DFT results

compound & symmetry & case & theory & remark & result & experiment \\
\hline
InGaAs2 & I-42d & - & HISS+SOC & - & calculated lowest direct band-gap energy E_dir 0.984 eV & Ga0.5In0.5As (alloy, F-43m): band gap = 0.72 eV (polycrystal, 300 K, direct, n = 5e16 to 2.5e18 cm-3, photoconductivity) \\
V3Mo3Ni2 & R32 & - & r2SCAN & doubtful & aggregate shear-wave velocity VS 3.559 km s⁻¹; ΘD (elastic) 497.6 K & - \\
TiVAl2 & I4/mmm & - & HISS & - & lowest zone-centre optic mode frequency (negative when imaginary) 99.32 cm^-1 & - \\
SnSi3 & Cmcm & -3% biaxial strain in the (001) plane & SG4 & - & calculated VBM–CBM gap 0.00 eV & - \\
CaLa2Ga3 & P4/mmm & - & LDA & - & N(E) within ~0.2 eV of EF 0.785 states/eV per atom & - \\
SrZn2In & F-43m & on the lattice of SrMg2In & vdW-DF3-opt2 & without LO-TO splitting & highest Γ-point phonon frequency 123 cm^-1 & - \\
LaNi2As2 & P-3m1 & - & r²SCAN+SOC & - & cell volume per atom 18.9 Å³ per atom & - \\
Sr4InGa5Si2 & Imm2 & - & r2SCAN & - & calculated VBM–CBM gap 0.00 eV & - \\
AuMg3Zn2 & Amm2 & - & HSE06 & - & calculated VBM–CBM gap 0.00 eV & - \\
Mg2BeHg3Se3Te3 & Cm & - & HSE06 & - & calculated lowest direct band-gap energy E_dir 0.959 eV & - \\
Ti3MoWAl & I4/mmm & - & HISS & - & N(E) within ~0.4 eV of EF 0.671 states/eV per atom & - \\
beryllia & I4/m & - & HSE06 & - & calculated VBM–CBM gap 8.29 eV & BeO (wurtzite, P63mc): band gap = 10.6 eV \\